Calculated properties

When Ga₆P₅As in Pmm2 (+1.6% biaxial strain in the (100) plane) is calculated with GFN1-xTB (tight binding), the average volume per atom is 23.3 Å3/atom. When W₃MoS₃Se₅ in P3m1 (-1.2% biaxial strain in the (0001) plane) is calculated with CHGNet 0.3.0+D3(BJ) (machine-learned potential), the average volume per atom is 18.7 Å3/atom. When NbMnB in Fmmm is calculated with GGA-PBEsol, the average volume per atom is 11.1 Å3/atom. When Al3AsSb2 in P3m1 (+1.5% uniaxial strain along [11-20]) is calculated with PET-OMat-S (machine-learned potential), the average volume per atom is 28.1 Å3/atom. We ran GGA-PBEsol on Sc₆GaAlN₈ in P3m1 and found that its average volume per atom is 12.5 Å3/atom. In the lab, FeCl2 (R-3m) shows a volume of 21.91 Å³/atom (diffraction). When 1T-FeCl₂ (started as octahedral (1T)) is calculated with rev-vdW-DF2, the average volume per atom is 20.2 Å3/atom. When WMoS2Se2 in Cm is calculated with PET-OMAD-S+D3(BJ) (machine-learned potential), the average volume per atom is 17.5 Å3/atom. As measured, AgBr (Fm-3m) has a volume of 24.07 Å³/atom (diffraction). When B3 AgBr is calculated with r2SCAN meta-GGA, the average volume per atom is 30.4 Å3/atom. We ran GGA-PBEsol on BaTe₂ in I4/mcm and found that its average volume per atom is 37.2 Å3/atom. When AuCu2 in I4/mmm (-0.5% uniaxial strain along [110]) is calculated with PET-MAD-S 1.6 (machine-learned potential), the average volume per atom is 13.5 Å3/atom. When H2O (Cmc21) is measured, the volume is 10.72 Å³/atom (diffraction). We ran SevenNet-l3i5+D3(BJ) (machine-learned potential) on ice XI (H₂O) and found that its average volume per atom is 9.6 Å3/atom. We ran PET-MAD-S 1.6 (machine-learned potential) on YScO₃ in P6₃/mmc (+1.2% biaxial strain in the (10-10) plane) and found that its average volume per atom is 13.7 Å3/atom. When HfMoO4 in P4/mmm is calculated with GGA-PBEsol (remark: not the ground state), the average volume per atom is 10.2 Å3/atom. We ran MACE-MPA-0 (machine-learned potential) on monoclinic Li₂ZrO₃ (+0.5% biaxial strain in the (001) plane) and found that its average volume per atom is 10.6 Å3/atom. We ran MACE-MPA-0 (machine-learned potential) on In₂GaAlS₆ in Cm and found that its average volume per atom is 21.7 Å3/atom. We ran GGA-PBE on YFe6Ge6 in Cmcm and found that its average volume per atom is 14.2 Å3/atom.